Calculated properties

VMgF5 [C2/c, #15] was studied in r2SCAN meta-GGA, where its largest spin moment on one atom equals 1.858 μB.

IrNa2Br6 [Fm-3m, #225] was studied in PET-OMat-S (machine-learned potential), where its energy of formation equals -0.89 eV/atom.

double perovskite CuSr2TeO6 was studied in r2SCAN meta-GGA, where its lattice constant a equals 5.424 Å, its lattice constant c equals 8.547 Å, its density equals 6.108 g/cm³ and its mean distance to the nearest neighbour equals 2.072 Å. As measured, it has a = 5.431, c = 8.466 Å (diffraction).

Within rev-vdW-DF2, Bi4Sc4Se8TeS3 [Pm] (on the lattice of Bi4As4Se8TeS3) is found to have a mean distance to the nearest neighbour of 2.737 Å and a mean distance from the Sc site to its first shell of neighbours of 2.709 Å.

NiCoPd2Sb8 [P-1, #2] (biaxial ε_∥ = -0.75%, (001) plane) was studied in SevenNet-0 (machine-learned potential), where its volume equals 22.1 Å³/atom.

Within HSE06 hybrid DFT, W3ZrHf2N6 [P-62m, #189] is found to have a calculated band gap of 0.00 eV.

Ni7PdSi8 [Cm, #8] (biaxial ε_∥ = -1%, (010) plane) was studied in r2SCAN meta-GGA, where its density of states within about 0.4 eV of the Fermi level equals 0.267 states/eV per atom, its energy relative to the unstrained cell equals 1.867 meV/atom and its mean in-plane stress, positive in tension equals -1.939 GPa.

Hg4CdSe2Te3 [C2/m, #12] was studied in r2SCAN meta-GGA, where its volume equals 26.8 Å³/atom.

Within r2SCAN meta-GGA, Mn2RuGa [P4/mmm] (at 8 GPa) is found to have a density of states within about 0.4 eV of the Fermi level of 0.456 states/eV per atom and a largest spin moment on one atom of 3.487 μB.

Within vdW-DF-cx, TeAsI [C2, #5] is found to have a hole mass (harmonic mean over directions) of 0.607 m_e.

Within r2SCAN+SOC, InTa4C2As [P-6m2, #187] is found to have an energy of formation of -0.58 eV/atom.

chalcopyrite-type CuPN2 (-0.8% uniaxial strain parallel to [001]) was studied in HSE06 hybrid DFT, where its calculated band gap equals 3.35 eV.

HgCd2O3 [Imm2, #44] was studied in MACE-MPA-0 (machine-learned potential), where its shear modulus (Hill average) equals 14.41 GPa, its Young's modulus (Hill average) equals 40.95 GPa, its Poisson's ratio (Hill average) equals 0.421, its longitudinal speed of sound in a polycrystal equals 3.778 km/s, its transverse speed of sound in a polycrystal equals 1.393 km/s and its elastic Debye temperature equals 180.9 K.

Within r2SCAN meta-GGA, Ca2Ni3 [P-3m1] is found to have a volume of 22.2 Å³/atom.

Nb3V3Ge2Si [P-62m, #189] (under 5 GPa) was studied in r2SCAN meta-GGA, where its net moment equals 0.42 μB/atom.

Within GGA-PBEsol, MnK2S2 [Ibam, #72] (-1.5% uniaxial strain parallel to [100]) is found to have a hole mass (harmonic mean over directions) of 0.974 m_e, a largest spin moment on one atom of 4.056 μB, an energy relative to the unstrained cell of 0.538 meV/atom and a uniaxial stress, positive in tension of -0.348 GPa. Experimentally, unstrained MnK2S2 (orthorhombic MnK2S2 type, Ibam) has an ordered moment of 2.279 μB (single crystal, for Mn, 4 K, single-crystal neutron diffraction).

CeZnIn [P63/mmc] (+2.25% biaxial strain in the (11-20) plane) was studied in HSE06 hybrid DFT (remark: doubtful: the cells may be in different spin or electronic states, so their differences needn't come from the stated change), where its net moment equals 0.47 μB/atom.

LaLiO2 [P4/nmm, #129] was studied in PET-OMat-S (machine-learned potential), where its volume equals 14.7 Å³/atom.

Within PBEsol+D3(BJ), I2Br [C2, #5] (-0.5% uniaxial strain parallel to [100]) (remark: doubtful) is found to have a hole mass (harmonic mean over directions) of 0.966 m_e.

Within GW (G0W0@r2SCAN), SnZn2Ag4SiO8 [P1, #1] (biaxial ε_∥ = -2.4%, (100) plane) is found to have a calculated band gap of 1.46 eV.

Within GGA-PBEsol, SnHgZr2 [P4/mmm, #123] is found to have a density of states within about 0.2 eV of the Fermi level of 0.741 states/eV per atom and a mean Fermi velocity of 4.159 10⁵ m/s.

Au2Mg5Ba [Immm, #71] was studied in r2SCAN meta-GGA, where its density of states within about 0.2 eV of the Fermi level equals 0.543 states/eV per atom.

AlTaK2O6 [Fm-3m, #225] (-1.5% uniaxial strain parallel to [001]) was studied in GGA-PBEsol, where its density of states within about 0.2 eV of the Fermi level equals 0.600 states/eV per atom, its energy relative to the unstrained cell equals 2.255 meV/atom and its uniaxial stress, positive in tension equals -4.164 GPa.

Within HSE06+D3, SnLa2Br2 [R-3m, #166] (biaxial ε_∥ = +2%, (0001) plane) is found to have a strain normal to the (0001) plane of -1.836 %.